{"compound": "Li₂CuO₂ (dilithium cuprate)", "space_group": "Immm, No. 71", "method": "HSE06+D3", "cell volume per atom [Å^3/atom]": 9.2, "lab value": "volume = 9.62 Å³/atom (diffraction)"}
{"compound": "Rb₂LiLaCl₆", "space_group": "P2₁/c, No. 14", "method": "r2SCAN+rVV10", "cell volume per atom [Å^3/atom]": 28.7}
{"compound": "Heusler LaAg₂In", "method": "r2SCAN meta-GGA", "cell volume per atom [Å^3/atom]": 23.3, "lab value": "volume = 22.90 Å³/atom (diffraction)"}
{"compound": "Fe3Co2", "space_group": "R-3m", "method": "r2SCAN meta-GGA", "cell volume per atom [Å^3/atom]": 11.4}